Calculated properties

PBEsol run on simple cubic BaBiO3, at p = 4.5 GPa finished: average volume per atom = 16 Å³/atom [measured: BaBiO3 (C2/m) at ambient pressure: volume = 16.42 Å³/atom (diffraction)]
HSE06 run on AlB2-type MgB2 (space group P6/mmm) finished: average volume per atom = 10 Å³/atom [measured: volume = 9.68 Å³/atom (diffraction)]
PBEsol run on Zr7Mo (space group I4/mmm) finished: average volume per atom = 21 Å³/atom
LDA run on full-Heusler VFe2Al, (001) in-plane biaxial strain of -0.5% finished: average volume per atom = 11 Å³/atom
MACE-MPA-0 (machine-learned potential) run on Ti4SnSiC2 (space group P-6m2), -1% uniaxial strain along [11-20] finished: average volume per atom = 14 Å³/atom
SOGGA run on Cu2InGa4 (space group C2/m), (100) in-plane biaxial strain of +1.5% finished: average volume per atom = 17 Å³/atom
PBEsol run on Pb2Hg2SSe3 (space group P3m1) finished: average volume per atom = 32 Å³/atom
PBEsol run on TaWMo2C4 (space group P3m1), at p = 1.5 GPa finished: average volume per atom = 10 Å³/atom
PBEsol run on Sr2AlNbO6 (space group Fm-3m) finished: average volume per atom = 12 Å³/atom
GFN1-xTB (tight binding) run on TaRu8 (space group I4/mmm), under uniaxial strain of -0.5% in the [001] direction finished: average volume per atom = 14 Å³/atom
MACE-MPA-0 (machine-learned potential) run on Ti4N3O (space group Cmmm) finished: average volume per atom = 10 Å³/atom
SevenNet-l3i5 (machine-learned potential) run on Hf2Pt6B (space group Fm-3m) finished: average volume per atom = 16 Å³/atom
PET-OMat-S (machine-learned potential) run on SrCaNb2O6 (space group Pmn21), under uniaxial strain of +2.25% in the [010] direction finished: average volume per atom = 13 Å³/atom
HSE06 run on Cd2CoC10N4O8H14Cl4 (space group P-1) finished: average volume per atom = 13 Å³/atom
MACE-MPA-0 (machine-learned potential) run on davemaoite (CaSiO3) (space group Pm-3m) finished: average volume per atom = 9 Å³/atom [measured: CaSiO3 (P-1): volume = 12.18 Å³/atom (diffraction)]
PBEsol run on PbSn2Te3 (space group P-3m1) finished: average volume per atom = 32 Å³/atom
r2SCAN run on Sn2GeSi5 (space group Amm2) finished: average volume per atom = 24 Å³/atom
PBEsol run on Cu2HgSiS4 (space group I-42m), at p = 6 GPa finished: average volume per atom = 18 Å³/atom
PET-MAD-S 1.6 (machine-learned potential) run on L12 Au3Cu, (111) in-plane biaxial strain of +2% finished: average volume per atom = 17 Å³/atom [measured: unstrained Au3Cu (Pm-3m): volume = 17.07 Å³/atom (diffraction)]
r2SCAN run on CoRh6Au (space group P4/mmm) (remark: not the ground state) finished: average volume per atom = 14 Å³/atom
SCAN run on Cr2Ru (space group Fd-3m), at 1.5 GPa finished: average volume per atom = 12 Å³/atom
PET-OMat-S (machine-learned potential) run on TiMo3W2PtIr (space group Pm) finished: average volume per atom = 16 Å³/atom
r2SCAN run on Mg2Ni3As (space group R-3m) finished: average volume per atom = 13 Å³/atom
SevenNet-0 (machine-learned potential) run on Al2Ga3N3As2 (space group C2) finished: average volume per atom = 16 Å³/atom